Compound; Symmetry; Method; Remark; Result; experiment
trigonal Ca2Nd2Mn2O9; P321, #150; HSE06; "4f moments left out; the magnetic order is undecided"; magnetic moment 0.13 μB/atom; -
monoclinic GaS (gallium(II) sulfide); C2/c, #15; r2SCAN+rVV10; -; volume 23.2 Å³/atom; GaS (P63/mmc): volume = 21.57 Å³/atom (diffraction)